First-principles data

HSE06@PBE run on Ga2AlN3 (Cm), +3% uniaxial strain along [100] finished: calculated bandgap = 3.6 eV; vs measured: Ga2AlN3 (alloy, P63mc): band gap 4.09 eV (film, photoluminescence peak)
DFT-LDA run on NbBi2O6 (Pbca) (remark: doubtful: it includes the strain energy of another functional's geometry) finished: ΔE_f = -2.0 eV/atom
DFT (r2SCAN) run on SrCu2Ga (R-3m) finished: a-axis length = 4.247 Å, cell length c = 15.95 Å, crystal density = 5.687 g/cc, average nearest-neighbour interatomic distance = 2.608 Å, shortest center-to-vertex distance in the Cu coordination polyhedron = 2.476 Å, largest Cu–ligand distance in the first coordination shell = 2.547 Å; vs measured: a = 4.271, c = 15.925 Å (diffraction)
DFT-LDA run on Sc5AlN6 (C2/m) (remark: doubtful: it includes the strain energy of another functional's geometry) finished: ΔE_f = -2.1 eV/atom
PET-OMat-S (machine-learned potential) run on GaF3 (R-3c) finished: cell volume per atom = 12 A^3/atom; vs measured: volume 11.77 Å³/atom (293 K, diffraction)
GFN1-xTB (tight binding) run on 2H-WSSe (P63mc), under biaxial strain of +1% in the (0001) plane finished: hole effective mass (harmonic mean over directions) = 0.655 m0, energy relative to the unstrained structure = 2.429 meV atom⁻¹, average in-plane stress (σ_xx + σ_yy)/2 (tensile > 0) = 2.127 GPa
DFT (PBEsol) run on ReMoO6 (P4/mmm), under biaxial strain of -1% in the (001) plane finished: cell volume per atom = 13 A^3/atom
DFT-LDA run on ZnGeO2 (Pnma) (remark: doubtful: it includes the strain energy of another functional's geometry) finished: ΔE_f = -1.2 eV/atom
DFT (r2SCAN) run on WSn2 (P6222) finished: min. optical phonon freq. at Γ (imag. as negative) = 80.85 cm⁻¹
DFT (PBE) run on W2MoO9 (Cmmm), under uniaxial strain of -1.5% in the [010] direction finished: cell volume per atom = 15 A^3/atom
DFT (PBEsol) run on Hf2ZrO6 (P-3m1) finished: conduction-band effective mass = 0.93 m0
PET-OMat-S (machine-learned potential) run on IrO2 (Pa-3) finished: cell volume per atom = 10 A^3/atom; vs measured: IrO2 (P42/mnm): volume 10.68 Å³/atom (diffraction)
PET-MAD-S 1.6 (machine-learned potential) run on V4C3Si (P63/mmc) finished: G_VRH = 149.4 GPa, E_Hill = 364.4 GPa, stiffness matrix element C11 = 398.9 GPa, stiffness matrix element C12 = 113.8 GPa, stiffness matrix element C13 = 127.2 GPa, stiffness matrix element C33 = 415.5 GPa
HSE06@PBE run on Mg4SSeTe2 (Imm2) finished: calculated bandgap = 1.7 eV
PET-OMat-S (machine-learned potential) run on Hf2WTiO8 (Cmm2), under uniaxial strain of -3.6% in the [001] direction finished: cell volume per atom = 12 A^3/atom
MACE-MPA-0+D3(BJ) (machine-learned potential) run on CuAgAl2Se4 (I-4), under biaxial strain of -1% in the (001) plane finished: cell volume per atom = 23 A^3/atom